Calculated properties

Formula & Symmetry & System & Theory & Calculated band-gap energy [eV] & lab value \\
\hline
monoclinic AgC$_{5}$N$_{6}$H$_{3}$ & P2$_{1}$/c, No. 14 & uniaxial [001] strain of +2.4% & DD-r2SCANH & 4.1 & - \\
Hg3Zn5S6Se2 & P3m1 & +1.6% biaxial strain in the (0001) plane, other dimensions held & DFT-r2SCAN & 0.2 & - \\
monoclinic HfZrTa$_{4}$Mo$_{2}$C$_{6}$ & Pm, No. 6 & under biaxial strain of +1.5% in the (010) plane & HSE12s & 0.0 & - \\
Ge4SSe2Te & R3m & - & PBE0 & 1.1 & - \\
brookite TiO2 & Pbca & +5.4% shear strain between [001] and [100] & RS-DDH & 3.7 & unstrained TiO2 (brookite, Pbca): band gap 3.2 eV (direct) \\
cubic Ta$_{2}$CrMn & Fm$\bar{3}$m, No. 225 & - & DFT-HSE06 & 0.0 & - \\
Sn7Si & Cm & - & AM05 & 0.0 & - \\
tetragonal Pt$_{3}$Ni & P4/mmm, No. 123 & uniaxial [001] strain of +0.8% & PBEsol+DMFT & 0.0 & - \\
monoclinic ZnWO$_{4}$ & - & under biaxial strain of +2% in the (010) plane & DFT-r2SCAN & 3.3 & - \\
triclinic Ti$_{4}$CoNi$_{3}$ & P$\bar{1}$, No. 2 & P$\bar{1}$ ordering, 50% unlike pairs & DFT-r2SCAN & 0.0 & - \\
tetragonal MgCdZnPbS$_{4}$ & I$\bar{4}$, No. 82 & fixed MgCdZnHgS$_{4}$ cell & DFT-HSE06 & 2.1 & - \\
hexagonal YPdP & P$\bar{6}$m2, No. 187 & - & DFT-HSE06 & 0.0 & - \\
orthorhombic Cd$_{2}$Pb$_{2}$SeTe$_{3}$ & Fmm2, No. 42 & - & DFT-HSE06 & 1.2 & - \\
monoclinic Pd$_{6}$Pt & C2/m, No. 12 & - & DFT-HSE06 & 0.0 & - \\
triclinic Zn$_{5}$Te$_{2}$SSe$_{2}$ & P1, No. 1 & P1 ordering, 50% unlike pairs & r2SCANh & 2.4 & - \\
CB4Cl6O & R3m & +3% shear strain between [11-20] and [0001] & TASK & 5.2 & - \\
monoclinic ZrCrSe$_{4}$ & P2/m, No. 10 & - & OFR2 & 0.0 & - \\
monoclinic Hf$_{4}$N$_{5}$ & C2/m, No. 12 & - & r2SCAN+SOC & 0.0 & - \\
Co3Al2 & R-3m & -1.6% uniaxial strain along [0001] & DFT-r2SCAN & 0.0 & - \\
YHfFe2CGe2 & Cm & at 7.5 GPa & SG4 & 0.0 & - \\
CdSc2O4 & Fd-3m & at 4 GPa & optB88-vdW & 3.0 & - \\
trigonal ordered GaTe$_{0.5}$Se$_{0.5}$ & P3m1, No. 156 & P3m1 ordering, 33% unlike pairs & HSE06+D3 & 1.0 & GaTe0.5Se0.5 (alloy, monoclinic, C2/m): band gap 1.8 eV (nanostructure, photoluminescence) \\
monoclinic MnGeS$_{4}$ & C2/m, No. 12 & - & PBEsol+SOC & 0.0 & - \\
orthorhombic V$_{2}$CoSn & Immm, No. 71 & fixed V$_{2}$CoGa cell & DFT-r2SCAN & 0.0 & - \\
Se2F & C2/m & - & evGW0@r2SCAN & 0.8 & - \\
trigonal Mg$_{3}$SiS$_{2}$F$_{6}$ & P$\bar{3}$m1, No. 164 & - & HSE06+D3 & 4.9 & - \\
Cu2CdGeTe4 & I-42m & +1% uniaxial strain along [001] & DFT-HSE06 & 0.7 & - \\
tetragonal LiAlTiSe$_{4}$ & I$\bar{4}$, No. 82 & - & DFT-HSE06 & 2.5 & - \\
Sc2Ti2MoAl3 & I-4m2 & - & DFT-HSE06 & 0.0 & - \\
tetragonal Pb$_{3}$CdSe$_{4}$ & I4/mmm, No. 139 & pressurized to 2 GPa & DFT-HSE06 & 0.3 & - \\
Ba3SrSn2O6 & P-3m1 & - & DFT-r2SCAN & 2.3 & - \\
β-WB & - & uniaxial [010] strain of +0.8% & HISS+SOC & 0.0 & unstrained WB (β, orthorhombic Bf CrB-type, Cmcm): band gap 0 eV (metallic, no gap) \\